DFT results

Task: estimate the PET-OMAD-S (machine-learned potential) result for tetragonal TiNbCu2Si4 in #99.
Answer: volume 14 Å³/atom

Task: estimate the HSE06 result for cubic CoRh7 in #225 (remark: not the ground state).
Answer: volume 13 Å³/atom

Q: What does PET-OMAD-S (machine-learned potential) give for orthorhombic lanthanum yttriate in #62 (-2.4% biaxial strain parallel to (001))?
A: The volume is 15 Å³/atom.

Task: estimate the r2SCAN+SOC result for LaInSi2 in P-3m1 (-1.5% biaxial strain in the (11-20) plane).
Answer: volume 23 Å³/atom

Task: estimate the GFN1-xTB (tight binding) result for trigonal ordered Sn0.25Ge0.75 in #156 (-3% axial strain in the [11-20] direction).
Answer: volume 26 Å³/atom

Task: estimate the MACE-MPA-0 (machine-learned potential) result for Cr2MoVN4 in P3m1 (+1.6% biaxial strain in the (0001) plane).
Answer: volume 9 Å³/atom

Task: estimate the HSEsol result for rhombohedral RbCoF6 in #166.
Answer: volume 15 Å³/atom

Q: What does TM give for L12 MnNi3 in #221 (-1.6% biaxial strain parallel to (001))?
A: The volume is 11 Å³/atom.
Experimentally, unstrained MnNi3 (Pm-3m) has a volume of 11.60 Å³/atom (diffraction).